Simulation summary

monoclinic C2H5O3Re (P21/c, #14) (at 4.5 GPa) was studied in SG4, where its electron effective mass equals 3.77 m_0.

tetragonal MgC4O4 (I41/amd, #141) was studied in MACE-MPA-0 (machine-learned potential), where its minimum optical phonon frequency ω_min at the Γ point (imaginary modes negative) equals -94.35 cm⁻¹.

Within hybrid DFT (HSE06), tetragonal CuSrSeF (P4/nmm, #129) (+0.75% biaxial strain in the (001) plane) is found to have a calculated VBM–CBM gap of 2.48 eV. Measurements on CuSrSeF (P4/nmm) find a band gap of 2.8 eV (film, UV-vis-NIR optical transmission).

orthorhombic Ag4Ni (Immm, #71) was studied in SevenNet-l3i5 (machine-learned potential), where its V/N equals 16.8 Å3/atom.